{"compound": "RbKAuAs", "space_group": "P2₁/m, No. 11", "method": "PBEsol", "formation energy from the elements [eV per atom]": -0.47}
{"compound": "TiSe2", "space_group": "Pbcn", "experiment": "TiSe2 (1T, normal state (1x1x1), P-3m1): band gap 0.07 eV (300 K, earlier equilibrium experiments)", "method": "PBEsol", "calculated E_gap [eV]": 0.00}
{"compound": "SrCaLi₂P₂", "space_group": "P3̄m1, No. 164", "method": "HSE06", "calculated min. direct gap [eV]": 2.230}
{"compound": "Sn₂SiS₃Se₃", "space_group": "P3m1, No. 156", "method": "HSE06+D3(BJ)", "calculated E_gap [eV]": 1.11}
{"compound": "HfNH", "space_group": "F4̄3m, No. 216", "method": "MN15", "calculated E_gap [eV]": 4.61}
{"compound": "SbAsO₄", "space_group": "I4₁md, No. 109", "method": "r2SCAN", "calculated min. direct gap [eV]": 2.443}
{"compound": "PSe₂", "space_group": "C2, No. 5", "method": "HSE06+D3(BJ)", "remark": "without LO-TO splitting", "highest optical phonon frequency at Γ [cm^-1]": 412}
{"compound": "YIrRh2C", "space_group": "P4/mmm", "method": "PET-OMat-S (machine-learned potential)", "elastic stiffness constant C44 [GPa]": 87.44, "Poisson's ratio ν_H in the Hill approximation": 0.340, "v_L (polycrystal) [km/s]": 5.200, "transverse sound velocity v_t of the polycrystalline aggregate [km/s]": 2.564, "θ_D from the mean sound velocity [K]": 349.9}
{"compound": "CsCaTlF4", "space_group": "I4mm", "method": "evGW0@r²SCAN", "calculated min. direct gap [eV]": 7.476}
{"compound": "Pb₆GeSn₅", "space_group": "P3m1, No. 156", "method": "HISS", "calculated E_gap [eV]": 0.00}
{"compound": "SnSi5", "space_group": "P3m1", "system": "+1.5% biaxial strain in the (0001) plane", "method": "GFN1-xTB (tight binding)", "energy relative to the unstrained structure [meV atom⁻¹]": 4.781, "mean in-plane normal stress in the tension-positive convention [GPa]": 2.135}
{"compound": "W₆GeSi", "space_group": "Pm3̄, No. 200", "method": "PBEsol", "lowest optical-branch frequency at the BZ center (negative for an imaginary mode) [cm^-1]": 105.3, "electron-phonon interaction constant lambda": 0.477, "conduction-electron mean free path at 300 K [nm]": 6.675}
{"compound": "AsS₂", "space_group": "C2/m, No. 12", "method": "MACE-MPA-0+D3(BJ) (machine-learned potential)", "volume [Å^3/atom]": 22.3}
{"compound": "LaCuSi₂", "space_group": "R3̄m, No. 166", "method": "HSE06", "average DOS within approximately ±0.2 eV of the Fermi level [states/eV per atom]": 0.220, "⟨v_F⟩ [10⁵ m/s]": 6.231}
{"compound": "Hf₂Zr₂Se₃S₂Te₃", "space_group": "Pm, No. 6", "method": "HSE06+D3(BJ)", "calculated E_gap [eV]": 0.00}
{"compound": "Li₂ScAlO₄", "space_group": "I4̄2m, No. 121", "method": "PET-OMAD-S (machine-learned potential)", "remark": "without LO-TO splitting", "highest optical phonon frequency at Γ [cm^-1]": 672}